DFT results

B20 cobalt monosilicide (space group P213, cubic) by DFT (LDA) => bulk modulus 257 GPa [measured: bulk modulus 207 GPa]
AsBr9Cs3Sb (space group P3m1, trigonal), with the lattice vectors of Cs3SbAsI9 by DFT-PBE => mean electron effective mass 0.69 electron masses
AlGaNSb (space group P3m1, trigonal) by DFT-PBE => formation energy -0.06 eV per atom
C2SbTa (space group P3m1, trigonal) by PET-MAD-S 1.6 (machine-learned potential) (remark: without LO-TO splitting) => highest zone-center phonon frequency 695 cm⁻¹
ordered Hf0.5Zr0.25Ti0.25Si (space group Pm, monoclinic), [010]–[001] shear strain: +2.25% by DFT-PBEsol => mean distance to the nearest neighbour 2.531 Å, shortest distance from Hf to its first shell of neighbours 2.619 Å, longest distance from Hf to its first shell of neighbours 2.908 Å
AsGaIn2Sb2 (space group P3m1, trigonal), P = 6 GPa by DFT (LDA) => lowest optical phonon at the zone centre (negative if imaginary) 24.83 cm⁻¹
AuLi4NiO5 (space group Cmcm, orthorhombic) by PBE+U => lattice constant a 9.219 Å, lattice constant b 4.940 Å, lattice constant c 10.10 Å
AgMg2Pd (space group P4/mmm, tetragonal), (110) biaxial strain, ε = +3.6% by DFT-PBE => strain normal to the (110) plane -2.930 %
ordered Cd0.2Zn0.8S (space group I-4m2, tetragonal), (110) biaxial strain, ε = +3% by DFT-PBE => mean electron effective mass 0.15 electron masses
InCrBr3 (space group P21/c) by DFT-PBE => net magnetic moment 0.80 μB per atom
LiMg7 (space group P-6m2) by DFT-PBEsol => lowest optical phonon at the zone centre (negative if imaginary) 101.7 cm⁻¹
D022 Ni3V, P = 1.5 GPa by DFT-PBE => density of states within about 0.2 eV of the Fermi level 0.649 states/eV per atom, mean Fermi velocity 2.770 10⁵ m/s